## MoGeSi (space group I4mm), -1.2% equibiaxial strain in (110)
GGA-PBE results
calculated band gap: 0.0 eV

## TaScO4 (space group Pnc2)
MACE-MPA-0 (machine-learned potential) results
lowest optical phonon at the zone centre (negative if imaginary): 123.5 cm⁻¹

## PbAgNiFe (space group P4mm)
PET-OMat-S (machine-learned potential) results
formation energy: 0.4 eV/atom

## HfWTi2O8 (space group Pmmm)
GGA-PBEsol results
lattice constant a: 3.017 Å
lattice constant b: 6.601 Å
lattice constant c: 6.733 Å
density: 7.258 g/cm³
mean distance to the nearest neighbour: 1.982 Å
shortest distance from W to its first shell of neighbours: 1.959 Å

## WSiC2 (space group P3m1), -1.5% uniaxial strain along [11-20], other dimensions held
GGA-PBEsol results
mean distance to the nearest neighbour: 1.923 Å
shortest distance from W to its first shell of neighbours: 2.007 Å
longest distance from W to its first shell of neighbours: 2.121 Å

## In2GaSbAs2 (space group Imm2)
GGA-PBE results
density: 5.329 g/cm³
mean distance to the nearest neighbour: 2.590 Å
lattice constant a: 4.382 Å
lattice constant b: 13.07 Å
lattice constant c: 6.211 Å
mean distance from the Sb site to its 4 nearest neighbours: 2.771 Å

## Zr3N (space group R-3c), -2.25% equibiaxial strain in (0001)
BLYP results
lowest optical phonon at the zone centre (negative if imaginary): 96.24 cm⁻¹

## In5P2As3 (space group Imm2), -1% equibiaxial strain in (010)
GGA-PBE results
calculated band gap: 0.0 eV
experimental value: In5P2As3 (alloy, F-43m): band gap 0.79 eV (film, 77 K, photoluminescence)

## NiPt4Mo2Si5 (space group Pm), uniaxially strained by +2% along [001]
LDA results
density of states within about 0.4 eV of the Fermi level: 0.457 states/eV per atom

## InBiSe2Te (space group R3m)
LDA results
remark: doubtful: the gap is so narrow that the bands may be inverted
electron effective mass: 0.18 m_e

## trigonal BaSi2 (space group P-3m1)
GGA-PBEsol results
elastic constant C13: 35.10 GPa
elastic constant C33: 75.90 GPa
elastic constant C44: 52.35 GPa
Poisson's ratio (Hill average): 0.227
longitudinal speed of sound in a polycrystal: 4.982 km/s
transverse speed of sound in a polycrystal: 2.961 km/s
experimental value: BaSi2 (Pnma): longitudinal speed of sound 4.1 km/s (measured sound velocity)

## GaInB2N4 (space group P3m1)
PET-OMAD-S (machine-learned potential) results
elastic constant C44: 102.8 GPa
Poisson's ratio (Hill average): 0.339
longitudinal speed of sound in a polycrystal: 7.449 km/s
transverse speed of sound in a polycrystal: 3.676 km/s
elastic Debye temperature: 581.2 K

## Cu2La (space group P6/mmm), at 1 GPa
r²SCAN results
density of states within about 0.2 eV of the Fermi level: 0.570 states/eV per atom
mean Fermi velocity: 5.792 10⁵ m/s

## SnTiPb2O6 (space group P4/mmm), ordered P4/mmm structure with 33% unlike-atom pairs
LAK results
remark: doubtful: it includes the strain energy of another functional's geometry
energy relative to the Fm-3m order: 7.583 meV/atom

## IrTiSi2 (space group P4/mmm)
GGA-PBE results
volume: 14 Å³/atom

## NaLiClBr (space group R3m)
GGA-PBE results
calculated smallest direct gap: 4.481 eV

## Hf2CN (space group R-3m), +2% equibiaxial strain in (11-20)
r²SCAN results
calculated band gap: 0.0 eV

## CrTi2CN2 (space group P-3m1), -2.25% equibiaxial strain in (11-20)
GGA-PBEsol results
strain normal to the (11-20) plane: 1.340 %

## monoclinic HfO2 (space group P21/c), +1.5% uniaxial strain along [010]
GGA-PBE results
electron effective mass: 1.27 m_e

## AlB3N4 (space group Imm2), at 4 GPa
PBE+D4 results
remark: doubtful
hole mass (harmonic mean over directions): 1.108 m_e

## W4RbCsN12 (space group F-43m)
LDA results
remark: doubtful: the average over energy may be far from the value at the Fermi level itself, and can even change the other way
density of states within about 0.4 eV of the Fermi level: 0.992 states/eV per atom

## BN (space group P-6m2)
LDA results
remark: without LO-TO splitting
highest zone-center phonon: 1419 cm-1
experimental value: BN (hexagonal, AA' stacking, P63/mmc): highest zone-centre phonon 1366 cm⁻¹ (Raman spectroscopy)

## MnBiTe3 (space group C2/m)
GGA-PBE results
remark: doubtful
density of states within about 0.2 eV of the Fermi level: 0.230 states/eV per atom

## antifluorite SnMg2, at 1 GPa
GGA-PBEsol results
volume: 25 Å³/atom
experimental value: SnMg2 (Fm-3m) at ambient pressure: volume 25.80 Å³/atom (diffraction)